r²SCAN predicts that Ga₃Al₂Bi₃Sb₂ in C2, No. 5 (+1.6% (001) biaxial strain) has a lowest ω_opt(Γ) (< 0 if imaginary) of 55.04 cm⁻¹.
LAK gives Sr₂AgSi in Amm2, No. 38 (remark: doubtful: it includes the strain energy of another functional's geometry) a formation energy from the elements of -0.24 eV per atom.
r2SCAN-L gives Zn₄NiAu in P4/mmm, No. 123 (using the Pt₄NiAu cell parameters) a D(E) averaged from about 0.2 eV below to about 0.2 eV above EF of 0.376 states/eV per atom.
r²SCAN gives Zr₃Co₄Ge₄ in Immm, No. 71 a largest Ge–ligand distance in the first coordination shell of 2.863 Å.
HSE06 predicts that Nb3Ta in Fm-3m has a lowest ω_opt(Γ) (< 0 if imaginary) of 142.0 cm⁻¹.
HISS gives CaAuRuSi₂ in I-4m2, No. 119 an average volume per atom of 17.0 Å3/atom.
LDA predicts that Ni₂Ga₂Si in P-3m1, No. 164 (remark: without LO-TO splitting) has a highest phonon wavenumber at q = 0 (without LO–TO splitting) of 350 cm⁻¹.
MACE-MPA-0 (machine-learned potential) predicts that HgPt₃Al₈ in Pm-3m, No. 221 has an average volume per atom of 18.1 Å3/atom.
PET-MAD-S 1.6 (machine-learned potential) predicts that LiAgAl₂S₄ in I-4, No. 82 has an elastic stiffness c44 of 30.73 GPa, a ν_VRH of 0.322, a speed of sound (longitudinal, polycrystalline) of 5.291 km s⁻¹, a transverse sound velocity vt of the polycrystalline aggregate of 2.709 km s⁻¹ and a Debye characteristic temperature from elastic data of 329.6 K.
PBEsol gives MgTiGa₂ in P4/mmm, No. 123 a lowest ω_opt(Γ) (< 0 if imaginary) of 145.9 cm⁻¹.
HSE06+D3(BJ) gives ordered ZnSi₀.₅Ge₀.₅Se₃ in R3, No. 146 (+1.5% axial strain along [0001] at fixed cross-section) a lowest ω_opt(Γ) (< 0 if imaginary) of 48.53 cm⁻¹.
Experimentally, InSe (R3m) has a formation enthalpy of -118 kJ/mol (rhombohedral, 298 K). RPA@r2SCAN gives γ-indium(II) selenide a formation energy from the elements of -0.62 eV per atom.
LDA predicts that Sc₃SnO in Pm-3m, No. 221 (remark: without LO-TO splitting) has a highest phonon wavenumber at q = 0 (without LO–TO splitting) of 483 cm⁻¹.
MVS predicts that LaCuRhGe2 in I-4m2 has a D(E) averaged from about 0.2 eV below to about 0.2 eV above EF of 0.650 states/eV per atom.
r²SCAN predicts that Ag₂ZnIn in I-4m2, No. 119 has a phonon-limited basal-plane resistivity at 300 K of 9.661 μΩ·cm, a phonon-limited electrical resistivity ρc at 300 K of 14.33 μΩ·cm, an electron-phonon coupling parameter of 0.469 and an electron mean free path λ (300 K) of 11.13 nm.
LDA+SOC predicts that ordered MgS₀.₂₅Te₀.₅Se₀.₂₅ in Pm, No. 6 has an average volume per atom of 27.7 Å3/atom.
SG4 predicts that In₂Ga₃NAs₄ in R3m, No. 160 has a formation energy from the elements of -0.11 eV per atom.
PBEsol gives strontium tin oxide in Cmcm, No. 63 (uniaxial [100] strain of -1.6%) (remark: without LO-TO splitting) a highest phonon wavenumber at q = 0 (without LO–TO splitting) of 657 cm⁻¹.
PET-OMAD-S (machine-learned potential) gives In3GaAs4 in P-4m2 an average volume per atom of 26.8 Å3/atom.
PBEsol gives NbPt3 in P4/mmm (on the lattice of MoPt3) an electron-phonon resistivity at 300 K of 8.9 μΩ·cm.
PBEsol predicts that CsRb₂PF₆ in R3, No. 146 has a lowest ω_opt(Γ) (< 0 if imaginary) of 54.74 cm⁻¹, an average high-frequency dielectric constant of 2.314, a mean long-wavelength refractive index of 1.521 and a birefringence (ne − no) of -0.041.
HSE06 gives IrPTe in Pca2₁, No. 29 (using the IrAsTe cell parameters) a calculated energy band gap of 1.45 eV.
r2SCAN+rVV10 predicts that NiAgTe in F-43m has a D(E) averaged from about 0.2 eV below to about 0.2 eV above EF of 0.585 states/eV per atom, a mean Fermi speed of 5.447 10⁵ m/s, an isotropically averaged Drude plasma energy of 5.127 eV and a direction-averaged resistivity scaling figure of merit (ρ0λ) of 10.93 10⁻¹⁶ Ω m².
r2SCAN+D3(BJ)-ATM gives CaCdZn2S4 in Amm2 a formation energy from the elements of -1.22 eV per atom.
r²SCAN gives ordered K₀.₅Na₀.₅CuTe in P-3m1, No. 164 a harmonic mean of the directional hole effective masses of 0.226 m_e.
MACE-MPA-0 (machine-learned potential) gives La₂Cu₂I in P-6m2, No. 187 a formation energy from the elements of -0.67 eV per atom.
r²SCAN gives K₂PbBiSb in Ima2, No. 46 a highest zone-center phonon frequency of the computed cell of 145.7 cm⁻¹ and an enthalpy of mixing ΔH_mix from the Ibam end members K₂PbSb₂ and K₂PbBi₂ of 0.898 meV per atom.
SevenNet-l3i5 (machine-learned potential) predicts that MgLa₂TlN in P4/mmm, No. 123 has an elastic stiffness c44 of 37.25 GPa, a ν_VRH of 0.318, a speed of sound (longitudinal, polycrystalline) of 3.870 km s⁻¹, a transverse sound velocity vt of the polycrystalline aggregate of 1.998 km s⁻¹ and a Debye characteristic temperature from elastic data of 231.1 K.
HSE06 gives lithium aluminum disulfide in I-42d, No. 122 a calculated direct band gap of 4.587 eV.
In the lab, AuAl2 (Fm-3m) shows a volume of 18.00 Å³/atom (diffraction). r²SCAN predicts that purple plague (AuAl2) in Fm-3m has an average volume per atom of 18.1 Å3/atom.
MACE-MPA-0 (machine-learned potential) gives ordered Mg₀.₂Zn₀.₄Hg₀.₄Te in Imm2, No. 44 (remark: without LO-TO splitting) a highest phonon wavenumber at q = 0 (without LO–TO splitting) of 249 cm⁻¹.
r2SCAN-L predicts that BaMgPd₂Ag₂ in P-3m1, No. 164 has a D(E) averaged from about 0.2 eV below to about 0.2 eV above EF of 0.399 states/eV per atom.